Compound	Space group	Case	Functional	Cell volume per atom [Å^3/atom]	experiment
Ca2MgPd2	Immm, No. 71	(001) biaxial strain, ε = +2.4%	mBEEF	24	-
ordered Mg0.25Cd0.75S0.75Se0.25	P3m1, No. 156	at p = 4 GPa	DFT-r2SCAN	24	-
BaPt2As	I-42d, No. 122	-	DFT-r2SCAN	28	-
La4Se3SCl4	Pm	-	DFT-PBEsol	24	-
ordered Cs1.5K0.5AgSb	Pm, No. 6	-	DFT-HSE06	41	-
InPdF3	Pm-3m	-	SevenNet-0 (machine-learned potential)	16	-
La4Mg3Ga	R-3m, No. 166	uniaxial strain ∥ [1-100]: +1.5%	DFT-r2SCAN	30	-
LiAu2Si	Fm-3m, No. 225	-	DFT-HSE06	15	-
Hf2Ru6B	Fm-3m	-	WC	14	-
BaAgSn3	I4mm	-	AM05	28	-
PbSnSe2	P4/nmm, No. 129	-	PET-MAD-S 1.6 (machine-learned potential)	29	-
Na2YSbTe4	P2/m, No. 10	-	PET-OMat-S (machine-learned potential)	32	-
ordered AgIn0.5Ga0.5SeTe	C2, No. 5	(001) biaxial strain, ε = +3%	r2SCAN+rVV10	30	-
ordered Mg0.25Cd0.75Te	P3m1, No. 156	-	DFT (LDA)	33	-
Sn2S3Te	P-3m1	-0.5% biaxial strain in the (0001) plane	r2SCAN+D3(BJ)	26	-
RbMgH2F	P4/mmm, No. 123	-	PBEsol+D3(BJ)-ATM	13	-
cubic perovskite BaZrO3	-	-	DFT (LDA)	14	volume = 14.73 Å³/atom (diffraction)
Fe2CoGa	F-43m, No. 216	-	PET-OMat-S (machine-learned potential)	12	Fe2CoGa (Fm-3m): volume = 11.99 Å³/atom (diffraction)
YPdAg4	R3m	-	DFT-HSE06	19	-
ordered HfS1.5Se0.5	C2/m, No. 12	-	PET-MAD-S 1.6+D3(BJ) (machine-learned potential)	24	-
PdNiAs	P-62m, No. 189	-	TM	13	-
AlB3SbAs3	Cm, No. 8	-	PET-OMat-S (machine-learned potential)	18	-
ZrZnGa	F-43m	-	PET-OMat-S (machine-learned potential)	19	-
Al4CO4	I-4, No. 82	-	DFT-HSE06	12	Al4CO4 (Cmc21): volume = 12.46 Å³/atom (diffraction)
ThSi2-type BaGe2	I41/amd, No. 141	-	PET-MAD-S 1.6 (machine-learned potential)	28	volume = 27.93 Å³/atom (diffraction)
Rh4NiIrAl6	I4/mmm, No. 139	-	DFT-PBEsol	13	-
TaRu3Si2	P4/mmm	-	OFR2	13	-
AuCoO2	R-3m, No. 166	-	DFT (LDA)	11	-
Li3Lu2ScTe6	P-31m	-	rMS-RPBEl	28	-
ScGaO3	R-3, No. 148	-	DFT-PBEsol	11	-
Ag6N2O6SeS	R3, No. 146	-	DFT-PBEsol	14	-
AlGeO3	P-31m	-	DFT-PBEsol	12	-